## HfTi2GeC4 (P3m1)
GGA-PBEsol results
volume per atom: 13.3 Å³/atom

## sodium niobium sulfide NaNbS3 (R-3)
SevenNet-0+D3(BJ) (machine-learned potential) results
volume per atom: 22.0 Å³/atom

## sodium lithium sulfide NaLiS (F-43m)
GGA-PBEsol results
volume per atom: 19.4 Å³/atom

## digallium monoxide (Ga2O) (P63mc)
MS-PBEl results
volume per atom: 17.3 Å³/atom

## Zn2SSe (P3m1), at 1 GPa
GGA-PBEsol results
volume per atom: 20.5 Å³/atom

## AlB2-type scandium diboride
OFR2 results
volume per atom: 10.0 Å³/atom
experiment: volume = 10.08 Å³/atom (diffraction)

## Al2Ga2N2AsSb (Pmm2)
mBEEF results
volume per atom: 18.1 Å³/atom

## MoPt2 intermetallic (Immm), under uniaxial strain of -1.5% in the [100] direction
LDA results
volume per atom: 14.5 Å³/atom
experiment: unstrained MoPt2 (Immm): volume = 15.06 Å³/atom (diffraction)

## lanthanum ruthenium carbide LaRuC2 (Amm2)
GGA-PBEsol results
volume per atom: 14.8 Å³/atom

## SiGe3S6Se2 (P1)
r2SCAN+D3(BJ) results
volume per atom: 26.4 Å³/atom

## Ti2ZrZn (P4mm)
r2SCAN+SOC results
volume per atom: 17.9 Å³/atom

## K2RhO2F (P-3m1)
SOGGA11 results
volume per atom: 15.6 Å³/atom

## Al2B3As3Sb2 (Imm2), P = 8 GPa
GGA-PBEsol results
volume per atom: 17.3 Å³/atom

## TiCu4 intermetallic (I4/m)
GGA-PBEsol results
volume per atom: 12.1 Å³/atom

## cadmium mercury zinc telluride Cd2Hg2ZnTe5 (R3m)
HSEsol results
volume per atom: 32.7 Å³/atom

## LiBaSH (P4/nmm)
r²SCAN results
volume per atom: 21.3 Å³/atom

## zirconium tantalum aluminum carbide ZrTaAlC (P63mc)
LDA results
volume per atom: 15.2 Å³/atom

## Mg6CuAl (Amm2)
r²SCAN results
volume per atom: 19.6 Å³/atom

## tin silicide SnSi5 (I-4m2), P = 3 GPa
GFN1-xTB (tight binding) results
volume per atom: 22.6 Å³/atom

## hafnium titanate (HfTiO4) (P-421m)
BLYP results
volume per atom: 12.0 Å³/atom

## Cu3Ga2Al intermetallic (P4/mmm)
r2SCAN-L results
volume per atom: 13.5 Å³/atom

## strontium cobalt silicide SrCoSi (P4/nmm)
LDA results
volume per atom: 21.2 Å³/atom

## α-TeO2 (P41212), +2.4% uniaxial strain along [100]
GGA-PBEsol results
volume per atom: 14.6 Å³/atom
experiment: unstrained TeO2 (P41212): volume = 14.70 Å³/atom (diffraction)

## SrCaPt3Zn intermetallic (R3m)
BEEF-vdW results
volume per atom: 20.1 Å³/atom